DFT results

Calculations on HgZn2S3 (space group P3m1) with DFT (LDA) yield a V/N of 20 Å³ per atom.

In experiments on PbO2 (P42/mnm) at ambient pressure, the volume is 13.88 Å³/atom (diffraction). With DFT (r2SCAN), we obtain for plattnerite (PbO₂) (P = 3 GPa) a V/N of 14 Å³ per atom.

Calculations on CuAu-type InGaP₂ with PET-OMAD-S (machine-learned potential) yield a V/N of 23 Å³ per atom.

Calculations on TiRuGe (space group P4/nmm, No. 129) with DFT (PBE) yield a V/N of 16 Å³ per atom.

With PET-OMAD-S (machine-learned potential), we obtain for MgPt (space group P-6m2) a V/N of 16 Å³ per atom.

When unstrained AlSb (F-43m) is measured, the volume is 28.86 Å³/atom (diffraction). With DFT (PBEsol), we obtain for AlSb (-1.5% strain applied along the [110] axis) a V/N of 29 Å³ per atom.

In experiments on TaNi3 (I4/mmm), the volume is 12.26 Å³/atom (diffraction). With DFT (LDA), we obtain for D022 TaNi₃ a V/N of 12 Å³ per atom.

Experimentally, HfRu (Pm-3m) has a volume of 16.90 Å³/atom (diffraction). Calculations on B2 HfRu (space group Pm3̄m, No. 221) with optB88-vdW yield a V/N of 17 Å³ per atom.

Calculations on TiSiO₄ (space group Cmmm, No. 65) with SevenNet-l3i5 (machine-learned potential) yield a V/N of 9 Å³ per atom.

With WC, we obtain for CaBe2Sb2 (space group P-3m1) a V/N of 22 Å³ per atom.

Calculations on half-Heusler TiPtGe (space group F4̄3m, No. 216) (P = 6 GPa) with DFT (PBEsol) yield a V/N of 17 Å³ per atom.

With DFT (LDA), we obtain for CdZnTe₂ (space group P4̄m2, No. 115) a V/N of 30 Å³ per atom.

Calculations on TiWGe₂ (space group P4mm, No. 99) with PET-MAD-S 1.6 (machine-learned potential) yield a V/N of 16 Å³ per atom.

With GFN1-xTB (tight binding), we obtain for zinc-blende AlP (-1% strain applied along the [111] axis) a V/N of 21 Å³ per atom.

Experimentally, SrHg (Pm-3m) has a volume of 30.16 Å³/atom (diffraction). Calculations on SrHg (space group Pm3̄m, No. 221) with DFT (PBEsol) yield a V/N of 30 Å³ per atom.

Experimentally, BaF2 (Fm-3m) at ambient pressure has a volume of 19.86 Å³/atom (diffraction). With DFT (PBEsol), we obtain for cubic BaF₂ (space group Fm3̄m, No. 225) (P = 10 GPa) a V/N of 17 Å³ per atom.

As measured, TlBiS2 (R-3m) has a volume of 26.59 Å³/atom (295 K, diffraction). With DFT (PBEsol), we obtain for TlBiS₂ (space group R3̄m, No. 166) a V/N of 26 Å³ per atom.

With GFN1-xTB (tight binding), we obtain for InGa2AlP4 (space group P-4m2) a V/N of 23 Å³ per atom.

Calculations on MgGeN2 (space group R3m) with DFT (LDA) yield a V/N of 12 Å³ per atom.

Experiment gives V (Im-3m) at ambient pressure a volume of 13.86 Å³/atom (diffraction). With DFT (LDA), we obtain for V (space group Im-3m) (at 12 GPa) a V/N of 12 Å³ per atom.

When AuSb2 (Pa-3) at ambient pressure is measured, the volume is 24.60 Å³/atom (diffraction). Calculations on pyrite-type AuSb₂ (P = 2 GPa) with PET-OMAD-S (machine-learned potential) yield a V/N of 24 Å³ per atom.

In experiments on unstrained GeO2 (P42/mnm), the volume is 9.22 Å³/atom (diffraction). With optB86b-vdW, we obtain for argutite (GeO₂) ((100) plane strained biaxially by +4.5%) a V/N of 10 Å³ per atom.

As measured, YRh3B (Pm-3m) has a volume of 14.44 Å³/atom (diffraction). With DFT (PBEsol), we obtain for perovskite-type YRh3B (space group Pm-3m) a V/N of 14 Å³ per atom.

With DFT (PBE), we obtain for Al₄SbP₃ (space group P4̄3m, No. 215) a V/N of 23 Å³ per atom.